| Crystal | Symmetry | System | experiment | Functional | Remark | Maximum zone-center phonon frequency (no LO-TO splitting) [1/cm] |
|---|---|---|---|---|---|---|
| GaCuPd₂ | P4/mmm | +1.6% isotropic strain within the (001) plane | - | DFT (r2SCAN) | without LO-TO splitting | 219 |
| BC8 Si | - | - | Si (Fd-3m): highest zone-centre phonon 521 cm⁻¹ (at room temperature, by Raman spectroscopy) | GFN1-xTB (tight binding) | without LO-TO splitting | 386 |
| AlNa₂H₅ | P4/mmm | - | - | N12 | without LO-TO splitting | 1926 |
| PdTaF6 | Fm-3m | - | - | PET-MAD-S 1.6 (machine-learned potential) | without LO-TO splitting | 670 |
| Sc₂SrBaF₁₀ | C2 | - | - | PET-MAD-S 1.6 (machine-learned potential) | without LO-TO splitting | 554 |
| Al₄GaInN₂As₄ | C2/m | - | - | PET-OMat-S (machine-learned potential) | without LO-TO splitting | 504 |
| ReNb₆ | R3̄ | - | - | GFN1-xTB (tight binding) | without LO-TO splitting | 182 |
| Bi₂AgLiSe₄ | P2/m | - | - | PET-OMat-S (machine-learned potential) | without LO-TO splitting | 189 |
| AlCuCoRu | P4mm | - | - | DFT-PBEsol | without LO-TO splitting | 322 |
| Zr5NbSi4 | P4/m | - | - | PET-OMAD-S (machine-learned potential) | without LO-TO splitting | 402 |
| Ag₃Pt₄Rh | P3m1 | - | - | MACE-MPA-0 (machine-learned potential) | without LO-TO splitting | 161 |
| TiAgBaNaS₄ | I4̄ | - | - | DFT-PBEsol | without LO-TO splitting | 410 |
| CCl₃F₃Si | C2/m | pressurized to 2 GPa | - | r²SCAN+D3(BJ) | without LO-TO splitting | 1211 |
| Al₃CuCo₂ | P3m1 | - | - | EAM (force field) | without LO-TO splitting | 304 |
| Zn₂CdMgO₄ | Pm | -1% isotropic strain within the (010) plane | - | DFT-PBEsol | without LO-TO splitting | 592 |
| TiNbSe₄ | Cmmm | - | - | PET-MAD-S 1.6 (machine-learned potential) | without LO-TO splitting | 296 |